First-principles data

PBE run on (0001)-oriented Y2O3 surface (R-3c, No. 167), 10.1 Å film finished: calculated VBM–CBM gap = 2.31 eV [expt.: bulk Y2O3 (Ia-3): band gap = 5.7 eV]
PBE run on TiK2F6 (P-3, No. 147), v_K^0 center, 27-atom cell finished: mean outward NN displacement Δr around the defect = 0.063 Å, maximum atomic displacement in the host lattice = 0.256 Å
PBE run on (100)-oriented tetragonal WSi2 surface, 6.5 Å film finished: N(E) within ~0.2 eV of EF = 0.709 states/eV per atom
PBEsol run on Cs2PdF6 (Fm-3m) finished: calculated lowest direct bandgap = 2.332 eV
PW91 run on Ga2ScLuO6 (P-3m1, No. 164) finished: calculated VBM–CBM gap = 2.68 eV
PBE+D3(BJ) run on ordered WS1.5Te0.5 (Imm2, No. 44), v_W^0 center (site 3 of 3), 24-atom cell finished: calculated HOMO-LUMO gap = 0.000 eV
PBE run on In2NP (R3m, No. 160), v_In^0 center (next to 3 N and 1 P), 28-atom cell finished: N(E) within ~0.4 eV of EF = 0.340 states/eV per atom
PET-MAD-S 1.6 (machine-learned potential) run on (11-20)-oriented ordered HgSe0.5Te0.5 surface (R3m, No. 160), 9.0 Å film finished: surface formation energy = 0.17 J/m^2
vdW-DF run on ordered MoSe0.5Te1.5 (P-6m2, No. 187), v_Mo^0 center (site 1 of 3), 36-atom cell (remark: doubtful) finished: net spin magnetisation per cell = 0.373 μ_B, maximum local spin moment = 0.054 μ_B
HSE06@PBE run on LiGaCl4 (C2/m), sheet, 1 layer finished: E_vac − E_CBM = 4.17 eV
PBEsol run on (11-20)-oriented MnCdTe2 surface (P-3m1, No. 164), 8.3 Å film (remark: doubtful) finished: N(E) within ~0.2 eV of EF = 0.111 states/eV per atom, spin polarization ratio near the Fermi energy = 49.86 %
CHGNet 0.3.0 (machine-learned potential) run on Co (Fm-3m) finished: mean atomic volume = 10.8 Å^3/atom [expt.: volume = 11.13 Å³/atom (291 K, diffraction)]
PBE run on SnPb2GeCl8 (P2/m, No. 10) finished: electron band mass = 0.53 m₀
LDA run on cubic ScN finished: N(E) within ~0.4 eV of EF = 0.041 states/eV per atom, modulus of rigidity (Hill average) = 177.9 GPa, Hill-averaged Young's modulus = 423.4 GPa, elastic constant C11 = 467.7 GPa, elastic constant C12 = 107.7 GPa, elastic constant C44 = 176.5 GPa
PBE run on marcasite-type FeSe2 (Pnnm, No. 58), Cu_i^0 center, 24-atom cell (remark: doubtful: the moment doesn't fit the electron count, so bands are partly filled on this k-mesh) finished: net spin magnetisation per cell = 0.799 μ_B, maximum local spin moment = 0.115 μ_B
PBEsol run on VO2(R) finished: mean atomic volume = 9.6 Å^3/atom [expt.: volume = 9.77 Å³/atom (diffraction)]
optB88-vdW run on Ge2Si5C5 (Cm, No. 8) (remark: doubtful: it includes the strain energy of another functional's geometry) finished: formation enthalpy = 0.56 eV atom⁻¹
PBEsol run on CaScPt4 (F-43m), neutral Pt-on-Sc antisite, 24-atom cell, from the pure elements finished: ΔEf = 2.62 eV
WC run on (11-20)-oriented SnHgCO surface (R3m, No. 160), 10.9 Å film (remark: doubtful: it includes the strain energy of another functional's geometry) finished: surface formation energy = 1.45 J/m^2
PBEsol run on (110)-oriented zinc-blende CdS surface (F-43m, No. 216), 10.3 Å film finished: E_vac − E_CBM = 4.41 eV [expt.: CdS (P63mc): electron affinity = 4.5 eV]
LDA run on AlIn2Cu3O6 (C2/m, No. 12), v_Cu^0 center (4-fold site), 36-atom cell (remark: doubtful) finished: net spin magnetisation per cell = 0.000 μ_B, maximum local spin moment = 0.000 μ_B
LDA run on (100)-oriented HfSrO3 surface (Pnma, No. 62), 11.5 Å film finished: E_vac − E_CBM = 2.18 eV
SCAN run on Al3Ru2 (I4/mmm, No. 139), Zn_Al center (next to 6 Al and 8 Ru), 1 in 15 finished: N(E) within ~0.4 eV of EF = 0.295 states/eV per atom
PBE run on AlInCu2O4 (P-3m1, No. 164), Si_Al center, 1 in 4 finished: cell length a = 3.085 Å, lattice constant c = 11.77 Å, average nearest-neighbor distance at the 6-coordinate dopant site = 1.891 Å, relative variation of the volume per atom = -0.152 %